According to r²SCAN, Mg₆CuGa (Amm2, #38) (under +2.25% shear between [100] and [010]) has an average distance from each atom to its closest neighbor of 2.934 angstrom, a shortest Ga–neighbor distance in the first coordination shell of 2.953 angstrom and a maximum first-shell Ga–neighbour separation r_max of 3.120 angstrom.
At the HSE06 level, Zn4Si3GeO12 (P-1) (at 10 GPa) shows a cell volume per atom of 8.2 Å^3/atom.
According to HSE06@PBE, TeBr (C2/m, #12) (under +2.25% shear between [010] and [100]) has a theoretical Eg^dir of 1.544 eV.
According to PBEsol, CuAl₆ (C2/m, #12) has a theoretical band gap of 0.00 eV.
At the BLYP level, NaInHfF₆ (P312, #149) shows a directional harmonic mean hole mass ⟨1/mh*⟩⁻¹ of 1.681 m₀.
At the GLLB-SC level, C₆Al₂Cl₁₀N₂S₄ (P-1, #2) (at a pressure of 2 GPa) shows a theoretical band gap of 1.48 eV.
At the AM05 level, InB₃N₄ (Cm, #8) (remark: doubtful: it includes the strain energy of another functional's geometry) shows a formation energy from the elements of -0.64 eV atom⁻¹.
At the PBEsol level, SeO₂ (selenious anhydride) (Fdd2, #43) shows a directional harmonic mean hole mass ⟨1/mh*⟩⁻¹ of 1.647 m₀.
At the SevenNet-0 (machine-learned potential) level, TiMoIr₄Ag₂ (P-4m2, #115) (remark: without LO-TO splitting) shows a highest Γ-point phonon frequency of 182 cm⁻¹.
At the r²SCAN level, Pb₅SSe₂Te₂ (R-3m, #166) (R-3m chemical order, 14% hetero-pairs) shows a formation energy from the elements of -0.60 eV atom⁻¹.
At the mBJ level, Cu₂InAlO₄ (P2/m, #10) (at a pressure of 4.5 GPa) (remark: doubtful) shows a directional harmonic mean hole mass ⟨1/mh*⟩⁻¹ of 1.323 m₀.
According to HSE06, CdO (cadmium monoxide) (P6₃mc, #186) (at a pressure of 8 GPa) has a theoretical band gap of 1.05 eV. Measurements on CdO (Fm-3m) at ambient pressure find an optical gap of 2.2 eV.
At the PBEsol+DMFT level, ZrW₂MoSi₄ (C2/m, #12) shows a maximum long-time d-shell magnetic moment in the paramagnetic phase of 0.176 Bohr magnetons, a maximum equal-time d-shell moment of 1.738 Bohr magnetons and a quasiparticle mass renormalization of 1.063.
At the HSE06+D3 level, Ca₂Al₂Se₅ (P-3m1, #164) shows a single-crystal elastic constant C33 of 35.53 GPa, a single-crystal elastic constant C44 of 10.29 GPa and a Poisson's ratio (Voigt–Reuss–Hill average) of 0.266.
According to PBEsol+U, wolframite-type NiMoO4 (P2/c) has a theoretical band gap of 2.20 eV. Experiment gives it a band gap of 1.7 eV (polycrystal, 295 K, optical reflectance edge).
According to v2-sregTM, W₃Au (Pm-3n, #223) (uniaxial ε_[111] = +1.6%, ε⊥ = 0) (remark: doubtful) has an electronic density of states near the Fermi level (within about 0.2 eV) of 0.643 states/eV per atom.